famatinite-type Cu3SbSe4; AM05; V/N: 22.3 Å³/atom; vs experiment: volume = 22.59 Å³/atom (diffraction)
Na7Co2O6 (sodium cobalt oxide) (C2/c); HSE06+D3; calculated E_g^dir: 2.35 eV
orthorhombic LaFeO3 (Pnma); r2SCAN+rVV10; V/N: 12.0 Å³/atom; vs experiment: volume = 12.11 Å³/atom (diffraction)
CsGeI3 (R3m); PBEsol; V/N: 40.5 Å³/atom; vs experiment: volume = 42.79 Å³/atom (293 K, diffraction)